Formula, Symmetry, Theory, Volume [Å³ per atom], experiment
Gd₂O₂Te, #139, r2SCAN meta-GGA, 19.8, volume 19.67 Å³/atom (diffraction)